Calculated properties

According to SOGGA, BiCl6Fr (R-3) (remark: doubtful) has a hole mass (harmonic mean over directions) of 2.960 m_e.

According to r²SCAN, In2GeS (R-3m) (on the lattice of In2SiS) has a density of states within about 0.2 eV of the Fermi level of 0.375 states/eV per atom and a mean Fermi velocity of 8.343 10⁵ m/s.

At the r²SCAN level, wurtzite boron phosphide ((10-10) plane strained biaxially by +1.5%, remaining dimensions unchanged) shows a mean distance to the nearest neighbour of 1.965 Å, a shortest distance from B to its first shell of neighbours of 1.965 Å and a longest distance from B to its first shell of neighbours of 2.008 Å.

According to PBEsol, AsGeV (I4mm) has a lowest optical phonon at the zone centre (negative if imaginary) of 169.2 cm⁻¹.

According to PBEsol, Au2CuIn3Ni3Pd3 (P-1) has a volume of 14.8 Å³/atom.

According to PBEsol, C2CaMgN4 (P2/m) has a mean lattice thermal conductivity at 300 K of 9.933 W/(m K) and a mean lattice thermal conductivity at 300 K with a single isotope of each element of 10.03 W/(m K).

At the r²SCAN level, HfNiPtZn (Imm2) shows a density of states within about 0.4 eV of the Fermi level of 0.559 states/eV per atom.

According to PBEsol+D3, alpha-cadmium diphosphide (-1% axial strain in the [010] direction) has a volume of 22.1 Å³/atom. When unstrained CdP2 (Pna21) is measured, the volume is 23.07 Å³/atom (diffraction).

According to WC, Al3In2As5 (Imm2) has a volume of 24.8 Å³/atom.

At the r²SCAN level, Ca3CdO4 (Pmmm) ((001) plane strained biaxially by -1.5%, remaining dimensions unchanged) shows a mean distance to the nearest neighbour of 2.350 Å, a shortest distance from O to its first shell of neighbours of 2.349 Å and a longest distance from O to its first shell of neighbours of 2.381 Å.

According to PET-OMat-S (machine-learned potential), MoNb6Pt3W2 (Immm) has a bulk modulus of 211 GPa.

At the vdW-DF-C09 level, rhombohedral lanthanum ferrite (+2.4% (0001) biaxial strain) shows a net magnetic moment of 0.75 μB/atom. When unstrained LaFeO3 (orthorhombic perovskite, Pnma) is measured, the saturation moment per atom is 0.0088 μB (single crystal, in a saturating field, weak ferromagnetic moment of canted antiferromagnet).

According to r²SCAN+D3(BJ), BiIZn (Cmcm) (remark: without LO-TO splitting) has a highest zone-center phonon frequency of 192 cm-1.

At the PBEsol+DMFT level, Al3PdTi2 (R-3m) (with the lattice vectors of Zr2PdAl3) shows a largest lasting moment of a d shell in the paramagnet of 0.590 μB, a largest instantaneous moment of a d shell of 1.734 μB and a mass enhancement of the quasiparticles of 1.469.

According to r²SCAN, Mg3STe2 (Cc) (-1.5% (001) biaxial strain) has a calculated smallest direct gap of 3.047 eV.

According to r²SCAN, ZnO2 (zinc peroxide) (Pa-3) (-1.5% (001) biaxial strain) has an energy relative to the unstrained cell of 3.836 meV/atom and a mean in-plane stress, positive in tension of -4.380 GPa.

According to r²SCAN, FeRbSe2 (I-4m2) (remark: not the ground state; doubtful: it relaxed to a cell whose proportions differ from the given one's by over 8%) has a bulk modulus of 32 GPa.

At the HISS level, Al2Co2Ge (P-3m1) shows an elastic constant C33 of 333.9 GPa, an elastic constant C44 of 114.8 GPa, a Poisson's ratio (Hill average) of 0.250, a longitudinal speed of sound in a polycrystal of 7.194 km/s, a transverse speed of sound in a polycrystal of 4.152 km/s and an elastic Debye temperature of 586.9 K.

At the DD-RSH-CAM level, Br2ClRb3 (P-3m1) (P = 0.5 GPa) shows a calculated smallest direct gap of 7.939 eV.

According to PBEsol, Al2C4TiW5 (P3m1) has a volume of 12.3 Å³/atom.

According to PBEsol, AlCoCu (I4mm) (-3.6% strain along the [110] axis, no transverse cell relaxation) (remark: without LO-TO splitting) has a highest zone-center phonon frequency of 360 cm-1.

At the SevenNet-l3i5 (machine-learned potential) level, PdV5 (Cmmm) (-0.75% axial strain in the [001] direction) (remark: without LO-TO splitting) shows a highest zone-center phonon frequency of 269 cm-1.

According to r²SCAN, Au2Ge3Mg2SiSr2 (C2) has a density of states within about 0.4 eV of the Fermi level of 0.226 states/eV per atom, a highest zone-centre vibration of the computed cell of 345.3 cm⁻¹ and an energy of mixing from SrMgAuSi2 and SrMgAuGe2 in the I-4m2 structure of -2.181 meV/atom.

At the HSE06 level, CuRh2Si (Fm-3m) (remark: doubtful: it includes the strain energy of another functional's geometry) shows a formation energy of -0.72 eV/atom.

At the LDA level, CsF6KPb (P3m1) (-3% (0001) biaxial strain) shows a calculated smallest direct gap of 3.517 eV.

According to r²SCAN+D3(BJ), CoS6V2 (C2/m) has a net magnetic moment of 0.11 μB/atom.

At the r²SCAN level, Cs2F6FrI3 (C2/m) shows a density of 4.917 g/cm³, a mean distance to the nearest neighbour of 2.333 Å, a lattice constant a of 14.18 Å, a lattice constant b of 6.105 Å, a lattice constant c of 7.838 Å and a β of the conventional cell of 101.7 °.

At the HSE06 level, AlIn3P3Sb (Cm) shows a mean distance from the In site to its 4 nearest neighbours of 2.629 Å.

At the r²SCAN level, TiAl3-type Pd3Ta shows a lattice constant a of 3.895 Å, a lattice constant c of 8.006 Å, a density of 13.68 g/cm³ and a mean distance to the nearest neighbour of 2.754 Å. In the lab, Pd3Ta (I4/mmm) shows a = 3.89 Å (TiAl3 type (DO22)).

According to rVV10, MgO2Sn (I4mm) (+1% (100) biaxial strain) has an energy relative to the unstrained cell of 0.513 meV/atom and a mean in-plane stress, positive in tension of 0.465 GPa.

According to PET-MAD-S 1.6 (machine-learned potential), Tl2NaIrF6 (Fm-3m) (remark: without LO-TO splitting) has a highest zone-center phonon frequency of 550 cm-1.

According to vdW-DF3-opt1, Ga3InS2Te2 (P3m1) has a bulk modulus of 29 GPa.